Simulation summary

| compound | space group | system | expt. | functional | result |
|---|---|---|---|---|---|
| LiI | P63mc | - | LiI (P63mc): a = 4.514, c = 7.311 Å (film, X-ray diffraction); LiI (cubic, Fm-3m): density = 4.08 g/cm³ | DFT-PBE | a-axis length 4.566 Å; lattice parameter c 7.400 Å; mass per unit volume 3.327 g/cm^3; mean nearest-neighbor separation 2.788 Å; shortest bond length from I to its first coordination sphere 2.788 Å; distance from iodine to the furthest atom in its first coordination sphere 2.793 Å |
| Ni$_2$OsSi | Fm-3m, no. 225 | on the lattice of MnNi2Si | - | DFT-PBEsol | frequency of the lowest Γ-point optical mode (negative values denote imaginary frequencies) 193.1 cm⁻¹ |